According to DFT (PBEsol), triiron tetraselenide (C2/m) (-0.8% equibiaxial strain in (010)) has a calculated band gap of 0.00 eV. As measured, unstrained Fe3Se4 (C2/m) has a band gap of 0 eV (metallic, no gap).
At the PET-MAD-S 1.6 (machine-learned potential) level, ordered Hg0.4Mg0.6S0.8Se0.2 (R3m) shows an elastic constant C44 of 15.55 GPa.
At the DFT (LDA) level, NbW3CrN5 (P3m1) (-1.5% biaxial strain in the (0001) plane) shows a D(E) averaged from about 0.2 eV below to about 0.2 eV above EF of 0.552 states/eV per atom.
At the DFT (r2SCAN) level, Ti2VMoN2 (Imm2) (-1% uniaxial deformation along [010]) shows a volume per atom of 11.9 Å3/atom.